First-principles data

MACE-MPA-0 (machine-learned potential) predicts that LiBaSeH (P4/nmm, no. 129) has a wavenumber of the lowest-lying optical phonon at the Brillouin zone centre (negative if imaginary) of -271.7 cm⁻¹.

PBE0@PBE gives cesium silver bismuth chloride double perovskite a theoretical electronic band gap of 3.59 eV. In the lab, Cs2AgBiCl6 (Fm-3m) shows a band gap of 2.8 eV (indirect).

DFT-HSE06 predicts that Li3RhO4 (Cmmm) (+1% biaxial strain in the (010) plane) has a unit-cell edge length a of 5.977 angstrom, a cell parameter along the b axis of 7.868 angstrom, a length of lattice vector c of 3.010 angstrom, a theoretical density of 4.405 g/cm3, a mean NN distance of 1.940 angstrom and a min. Li–1NN distance of 1.973 angstrom.

PET-OMAD-S (machine-learned potential) predicts that NaInSe2 (P-3m1, no. 164) has an average volume per atom of 24.0 A^3/atom. Measurements on NaInSe2 (R-3m) find a volume of 23.79 Å³/atom (diffraction).

DD-r2SCANH predicts that Li4CuNI2 (Immm, no. 71) has a theoretical electronic band gap of 3.18 eV.

LDA+SOC gives MgGeSb2 (I-42d) (at 1.5 GPa) a wavenumber of the lowest-lying optical phonon at the Brillouin zone centre (negative if imaginary) of 30.76 cm⁻¹.

DFT-PBEsol predicts that ZrIr2Li (P4/mmm, no. 123) has a resistivity ρ at 300 K of 18.0 uOhm cm.

DFT-r2SCAN gives K2CuI (Cmcm, no. 63) a heat of formation of -0.68 eV/atom.

DFT-HSE06 predicts that Ga2AlSbTe3 (Cm, no. 8) has a theoretical electronic band gap of 0.80 eV.

DFT-HSE06 gives B2 CoGa (Pm-3m, no. 221) ([001]–[110] shear strain: +4.5%) a theoretical electronic band gap of 0.00 eV.

DFT-HSE06 gives Zr5Ir (Cmmm) a theoretical electronic band gap of 0.00 eV.

DFT-HSE06 gives YScGa2 (Amm2, no. 38) a heat of formation of -0.71 eV/atom.